{"compound": "orthorhombic Cs₂Ag₂SnTe₄", "space_group": "C222, no. 21", "method": "r2SCAN+rVV10", "rigidity modulus [GPa]": 8, "elastic modulus (E) [GPa]": 20}
{"compound": "Sc24CuZn12N12", "space_group": "Amm2", "system": "no spin", "method": "DFT (r2SCAN)", "mean atomic volume [Å³/atom]": 15.0}
{"compound": "inverse spinel Zn2SnO4", "space_group": "Imma", "system": "gap: HSE06, wavelength: 589, thickness: 500", "method": "r2SCAN with independent particles and HSE06's gap", "polarization anisotropy of the absorption onset [eV]": 0.20, "optical absorption coefficient α at 589 nm [per μm]": 0.00, "photovoltaic efficiency limit for an absorber thickness of 500 nm [%]": 0.9, "ion-clamped dielectric constant within the independent-particle approximation (IPA)": 3.72, "Abbe value": 29.5, "lab value": "Zn2SnO4 (Fd-3m): electronic permittivity = 4.13 (film, optical reflectance)"}
{"compound": "monoclinic Sr₅Zn₆As₈", "space_group": "C2/m, no. 12", "method": "DFT (r2SCAN)", "crystal density [g/cm^3]": 5.30, "energy relative to competing phases [meV atom⁻¹]": 1, "cohesive energy [eV per atom]": 3.06}
{"compound": "monoclinic SrAg₃Sb₂", "space_group": "C2/m, no. 12", "system": "non-spin-polarized", "method": "DFT (r2SCAN)", "heat of formation [eV per atom]": -0.38}
{"compound": "orthorhombic Y₂InN", "space_group": "Cmcm, no. 63", "method": "DFT (r2SCAN)", "remark": "the magnetic order is undecided", "magnetic moment [μB/atom]": 0.15}
{"compound": "hexagonal Y₃In", "space_group": "P6₃/mmc, no. 194", "method": "DFT (r2SCAN)", "minimum plasma frequency over all directions [eV]": 2.22, "max. eigenvalue of the ωp tensor [eV]": 2.49, "plasma frequency along the a axis [eV]": 2.22, "ħω_p,b [eV]": 2.22, "intraband plasma frequency for c-axis polarisation [eV]": 2.49, "square root of the Fermi-surface average of v_F² [10⁵ m/s]": 2.84}
{"compound": "tetragonal ordered Zr₀.₅Ti₁.₅Sb", "space_group": "I4mm, no. 107", "method": "DFT (r2SCAN)", "heat of formation [eV per atom]": -0.61}
{"compound": "orthorhombic ZrIrP", "space_group": "Pnma, no. 62", "method": "DFT (r2SCAN)", "heat of formation [eV per atom]": -1.26}
{"compound": "rhombohedral ordered LiTa₀.₅Nb₀.₅O₃", "space_group": "R3, no. 146", "system": "tin-on-tantalum substitution (Sn(Ta))", "method": "the study of a defect (r2SCAN, against HSE06's band edges, with one trapped carrier's self-interaction removed)", "defect formation energy at mid-gap under the most favorable growth conditions [eV]": 0.57}
{"compound": "orthorhombic ScTi₂N (100) surface", "space_group": "Cmmm, no. 65", "method": "the study of adsorption in BEEF-vdW (on RPBE's structures)", "BEEF-vdW ensemble uncertainty in the H adsorption energy [eV]": 0.11}
{"compound": "orthorhombic LaNi₅As₃", "space_group": "Cmcm, no. 63", "method": "DFT (r2SCAN)", "mean atomic volume [Å³/atom]": 14.8, "lab value": "LaNi5As3 (Pnma): volume = 14.85 Å³/atom (diffraction)"}